Simulation summary

r2SCAN-L predicts that NbRh2Al3 (P4/mmm) has a mean atomic volume of 14.4 Å3/atom.
PBEsol gives Be4SO3 (Cm, no. 8) a mean atomic volume of 8.6 Å3/atom.
LDA gives ReWSe3Te (P3m1, no. 156) a mean atomic volume of 20.3 Å3/atom.
r2SCAN predicts that Sn2MnO4 (P42/mbc) (remark: not the ground state) has a mean atomic volume of 14.5 Å3/atom.
LDA predicts that zincblende MgS has a mean atomic volume of 22.4 Å3/atom. In the lab, MgS (Fm-3m) shows a volume of 17.61 Å³/atom (diffraction).
mBEEF gives RbAu3Se2 (P-3m1) a mean atomic volume of 31.8 Å3/atom. Experiment gives RbAu3Se2 (P-3m1) a volume of 28.17 Å³/atom (diffraction).
PBEsol gives ZrTiNSe (P-6m2, no. 187) a mean atomic volume of 14.1 Å3/atom.
r2SCAN predicts that Mg2ZrO4 (C2/m) has a mean atomic volume of 12.9 Å3/atom.
rigid-ion Morse (force field) gives MgZnO2 (P-3m1, no. 164) (-0.5% uniaxial strain along [0001]) a mean atomic volume of 9.3 Å3/atom.
PBEsol predicts that Ti6Nb2VZn3 (Cmmm, no. 65) (+2.4% biaxial strain in the (001) plane) has a mean atomic volume of 15.9 Å3/atom.
LDA gives Nb3Ni (Pm-3n, no. 223) a mean atomic volume of 15.6 Å3/atom.
BEEF-vdW gives Pb2Hg4Se3S3 (P1, no. 1) (+3% biaxial strain in the (001) plane) (remark: doubtful: it relaxed to a cell whose proportions differ from the given one's by over 8%) a mean atomic volume of 32.9 Å3/atom.